First-principles data

AuSn₂ (space group No. 58) was studied in DFT-HSE06, where its atomic volume equals 25 Å3/atom. In the lab, AuSn2 (Pbca) shows a volume of 23.88 Å³/atom (diffraction).

Within PBEsol+D3(BJ), CO₂ (space group No. 166) (at 3 GPa) is found to have an atomic volume of 11 Å3/atom. In experiments on CO2 (Pa-3) at ambient pressure, the volume is 14.82 Å³/atom (150 K, diffraction).

Ag₂SiS₃ (space group No. 9) was studied in DFT-r2SCAN, where its atomic volume equals 21 Å3/atom.

Within DFT-PBEsol, AgInGeTe₂S₂ (space group No. 5) is found to have an atomic volume of 28 Å3/atom.

Within MACE-MPA-0 (machine-learned potential), Y₂LuAlO (space group No. 123) (at 5 GPa) is found to have an atomic volume of 20 Å3/atom.

Within PET-OMat-S (machine-learned potential), CaPtIn₅ (space group No. 123) is found to have an atomic volume of 24 Å3/atom.

Pd3Ag2Sn (space group P2/m) was studied in DFT-PBEsol, where its atomic volume equals 16 Å3/atom.

Within DFT-PBEsol, Pb₂CdSn₂S₅ (space group No. 166) (+1.5% biaxial strain in the (0001) plane) is found to have an atomic volume of 24 Å3/atom.